PtAuSn4 (P4/mmm)
functional: LDA
volume: 23.4 Å³/atom

cubic Ca2ScNbO6 (Fm-3m, #225)
functional: HSE06
volume: 12.8 Å³/atom

SnTi2S5Se (Cm)
functional: rVV10
volume: 21.9 Å³/atom

tetragonal Li2BaTe2 (I4/mmm, #139)
functional: PBEsol+D3(BJ)
volume: 26.1 Å³/atom

tetragonal HfTaRh6 (P4/mmm, #123)
functional: HISS+SOC
volume: 14.4 Å³/atom

zincblende MgTe, -0.8% biaxial strain in the (001) plane
functional: r²SCAN
volume: 33.5 Å³/atom
lab value: unstrained MgTe (P63mc): volume 33.00 Å³/atom (diffraction)

monoclinic SrAl2O4 (C2, #5), +0.75% biaxial strain in the (010) plane
functional: PET-OMat-S (machine-learned potential)
volume: 14.4 Å³/atom
lab value: unstrained SrAl2O4 (P21): volume 13.71 Å³/atom (diffraction)

tetragonal LuZrTi2P2 (I4mm, #107)
functional: LDA
volume: 16.2 Å³/atom

tetragonal NaCuHgSiS4 (I-4, #82)
functional: PBEsol
volume: 21.1 Å³/atom

cubic PdIn2 (Fm-3m, #225)
functional: LAK
volume: 23.8 Å³/atom

tetragonal Cd2TeO (P-4m2, #115)
functional: PET-OMat-S (machine-learned potential)
volume: 25.1 Å³/atom

monoclinic AlSCl (C2/m, #12)
functional: r2SCAN+rVV10
volume: 23.6 Å³/atom